Calculated properties

| Compound | Symmetry | System | observed | Method | Remark | Result |
|---|---|---|---|---|---|---|
| Ca1 Cu1 Sb1 | P63/mmc, hexagonal | - | volume 23.29 Å³/atom (diffraction) | DFT-PBEsol | - | volume 23 Å^3/atom |
| Ag2 Ba1 In1 Sn1(100) | Imm2, orthorhombic | 9.4 Å film | - | DFT-PBEsol | - | surface energy per unit area 0.7 J/m2 |
| WO2Cl2 | Cc | sheet, 1 layer | bulk WO2Cl2 (Cc): band gap 2.8 eV (UV-vis diffuse reflectance) | hybrid DFT (HSE06) | - | calculated Eg (direct) 3.388 eV |
| Ni5Cu | P4/mmm | - | - | MEAM (force field) | - | volume 11 Å^3/atom |
| CdAs2 | P41212 | neutral As vacancy (site 1 of 2), 24-atom cell | - | DFT (r2SCAN) | - | mean outward displacement of first-shell atoms from the defect site -0.027 Å; maximum host-atom displacement Δr_max 0.638 Å |
| O3 Si1 V1 | - | film with its surfaces parallel to the (001) planes, about 10 Å thick (on the ordered crystal's own axes) | - | hybrid DFT (HSE06) | not the ground state | largest local spin magnetic moment μ_spin 2.256 Bohr magnetons |
| MgPdF6 | R-3 | (10-10) surface, 4.3 Å film | - | DFT (r2SCAN) | - | surface energy per unit area 0.8 J/m2 |
| Al3 In1 Sr4 | Pm, monoclinic | - | - | WC | - | volume 36 Å^3/atom |
| Bi1 In3 Se1(100) | P21/m, monoclinic | 13.0 Å film | - | DFT (r2SCAN) | - | vacuum work function 4.4 eV |
| VNi5 | Cmmm | (100) surface, 5.2 Å film | - | hybrid DFT (HSE06) | - | DOS near EF (about ±0.2 eV) 0.664 states/eV per atom |
| Bi3 S6 Si1 | Cmc21, orthorhombic | Ga_Si, 1 in 4 | - | hybrid DFT (HSE06) | - | DOS near EF (about ±0.4 eV) 0.270 states/eV per atom |
| Ga1 In1 Mn2 O6 | R3, rhombohedral | Cl_O (3-fold site), 1 in 24 | - | r2SCAN+rVV10 | - | total magnetization of the cell 33 Bohr magnetons; largest local spin magnetic moment μ_spin 4.188 Bohr magnetons |
| As3 In5 P2(100) | I-4m2, tetragonal | 4.2 Å film | - | hybrid DFT (HSE06) | - | CBM depth below vacuum 3.3 eV |
| Te1 Zr1 | P-6m2, hexagonal | Ti_Zr, 1 in 18 | - | DFT-PBEsol | - | energy of substitution 0.7 eV |
| Pt4 Sn1(101) | I4/m, tetragonal | 10.2 Å film | - | hybrid DFT (HSE06) | - | calculated energy gap 0.0 eV |
| Cu2 K1 Na1 Te2 | P-3m1, trigonal | - | - | hybrid DFT (HSE06) | - | volume 27 Å^3/atom |